Calculations on BeK2Cs2P2 [R-3m, no. 166] with r2SCAN+rVV10 yield a D_calc of 2.76 g/cm3 and a cohesive energy (E_coh) of 2.55 eV per atom.
Calculations on spinel magnesium indium selenide with r2SCAN+rVV10 yield a D_calc of 5.26 g/cm3, an energy above the lowest-energy combination of other phases of 10 meV atom⁻¹ and a cohesive energy (E_coh) of 3.47 eV per atom.
Calculations on Ca2IrAl [R3m] with DFT-PBEsol yield an ω_ln of 6.0 meV, a London magnetic penetration depth of the defect-free crystal of 67 nm, a clean-limit coherence length of 1204 nm and a product λ⟨ω²⟩ of EPC constant and mean square phonon frequency of 80 meV².
With DFT (r2SCAN), we obtain for TlNaO [R-3m, no. 166] a m_e* of 0.30 m0.
Calculations on Na2GeWN4 [Pc, no. 7] with DFT (r2SCAN) yield an enthalpy of formation of -0.5 eV per atom.
Calculations on ZnPt(CN)4 [I-4m2] with DFT (r2SCAN) yield a theoretical band-gap energy of 2.9 eV.
Calculations on TlIn3I3Br [Pm] with hybrid DFT (HSE06) yield a theoretical E_g^dir of 1.86 eV.
Calculations on ScLiBr4 [P2/c, no. 13] with hybrid DFT (HSE06) yield a theoretical E_g^dir of 4.16 eV.
With DFT (r2SCAN), we obtain for Al2NiSrSi [I4mm, no. 107] a D_calc of 4.10 g/cm3, an energy above the lowest-energy combination of other phases of 86 meV atom⁻¹, a cohesive energy (E_coh) of 4.14 eV per atom and a D(E_F) of 0.38 per eV per atom.
With r2SCAN+rVV10, we obtain for chalcopyrite zinc germanium arsenide an ε(0) of 15.
Calculations on silver cyanate [P2_1/m, no. 11] with r2SCAN+D4 yield an atomic volume of 14 Å³ per atom. Experiment gives it a volume of 14.89 Å³/atom (diffraction).
Calculations on BiCaLiSe3 [Cm, no. 8] with r2SCAN+rVV10 yield an enthalpy of formation of -1.3 eV per atom.
With r2SCAN+D4, we obtain for mercury(II) bromide iodide [Pmmn, no. 59] an atomic volume of 37 Å³ per atom.
With hybrid DFT (HSE06), we obtain for HfBaP2 [R-3m, no. 166] a D_calc of 6.41 g/cm3 and an energy above the lowest-energy combination of other phases of 28 meV atom⁻¹.
With anisotropic Eliashberg theory in PBEsol, we obtain for beta-MgPd3 [Pm-3m] a superconducting critical temperature T_c (anisotropic Migdal–Eliashberg) of 0.0 K.
With a learned potential, Reuss's bound at 300 K, on a structure that the potential relaxed and DFT didn't, we obtain for Cu3YTe3 [R-3, no. 148] a MLIP-predicted bulk modulus (Reuss average) at 300 K of 50.2 GPa.